Within PBEsol, OsGa2 in Fddd is found to have a cell parameter a of 4.713 angstrom, a cell length b of 8.212 angstrom, a c lattice constant of 8.698 angstrom, a crystal density of 13.01 g/cm³ and an average nearest-neighbour interatomic distance of 2.565 angstrom. As3In5P2 in I-4m2 (-0.8% biaxial strain in the (110) plane) was studied in revPBE0 (remark: doubtful: the k-mesh, or the interpolation on it, may be too coarse), where its calculated minimum vertical band gap equals 1.277 eV. In experiments on As3In5P2 (alloy, F-43m), the band gap is 0.79 eV (film, 77 K, photoluminescence). Al5In2P5Sb2 in R3m (+3% uniaxial strain along [11-20], other dimensions held) was studied in HSE06, where its average nearest-neighbour interatomic distance equals 2.472 angstrom, its shortest P nearest-neighbour distance equals 2.367 angstrom and its maximum distance from P to its first-shell neighbors equals 2.577 angstrom. CoFeSn in P3m1 was studied in WC, where its magnetic moment per atom equals 1.02 Bohr magnetons per atom. Experiment gives CoFeSn (P63/mmc) a saturation moment per atom of 0.98 μB (polycrystal, 5 K, SQUID magnetometry). Within PBEsol, N2Sc3Y3Zn2 in R-3m is found to have a volume of 18.7 Å³/atom. Within PBEsol, AuBa4PdSr6 in Pmmm is found to have a density of states within about 0.4 eV of the Fermi energy of 1.098 states/eV per atom. Co2RhSc3 in I4/mmm (I4/mmm order with 56% unlike pairs) was studied in r²SCAN (remark: doubtful: it includes the strain energy of another functional's geometry), where its enthalpy of formation equals -0.56 eV atom⁻¹. Within rVV10, Mo2S2Se2Te2W in P3m1 (-3% biaxial strain in the (0001) plane) (remark: doubtful: the gap is so narrow that the bands may be crossed or inverted) is found to have a calculated minimum vertical band gap of 0.566 eV. B4Fe3Mo in Cm was studied in PBEsol, where its enthalpy of formation equals -0.38 eV atom⁻¹. Within PBEsol, Ni2In-type F2Sr (at 6 GPa) is found to have a volume of 12.9 Å³/atom. In the lab, F2Sr (Fm-3m) at ambient pressure shows a volume of 16.26 Å³/atom (diffraction). Within PBEsol+DMFT, Cr2Ir3Pt3 in Fmmm is found to have a maximum PM-phase persistent d-shell moment of 2.264 μB and a maximum short-time (τ = 0) d-shell moment of 2.922 μB. Within r²SCAN, H2STeY2 in P-3m1 is found to have a calculated minimum vertical band gap of 1.890 eV. Ag3Ni4 in I4/mmm was studied in PBEsol, where its enthalpy of formation equals 0.18 eV atom⁻¹. B2OTi3 in C2/c was studied in r²SCAN, where its density of states within about 0.4 eV of the Fermi energy equals 0.245 states/eV per atom and its relative energy vs. C2/m ordering equals -18.85 meV/atom. Within GFN1-xTB (tight binding), S3SeZr2 in Fmm2 is found to have a volume of 19.5 Å³/atom. KNi2S2 in I4/mmm was studied in SevenNet-l3i5 (machine-learned potential), where its compression modulus equals 19 GPa. W3MoO12 in Pmmm was studied in PBEsol (remark: doubtful), where its harmonic mean of the directional hole effective masses equals 1.690 m₀. Within HSE06+D3, Ga4S2SeTe in P1 is found to have a calculated E_g of 1.91 eV. Ni3Si2Y in P6/mmm was studied in BEEF-vdW, where its volume equals 14.1 Å³/atom. Within MACE-MPA-0 (machine-learned potential), AlB4Sb5 in Imm2 is found to have a lowest optical phonon frequency at Γ (imaginary shown as negative) of 64.67 cm^-1. Within r²SCAN, Ni3Au2Zn3 in P-4m2 (+1.5% uniaxial strain along [001]) is found to have a volume of 13.3 Å³/atom. Within SCAN, MoW in Cmme is found to have a volume of 15.5 Å³/atom. AlAsGaP in Pmm2 (+0.75% biaxial strain in the (100) plane) was studied in SevenNet-l3i5+D3(BJ) (machine-learned potential), where its E_strain equals 1.076 meV/atom and its mean in-plane normal stress in the tension-positive convention equals 1.069 GPa. Within PBEsol, BaO6PbTi2 in Pmm2 is found to have a volume of 12.6 Å³/atom.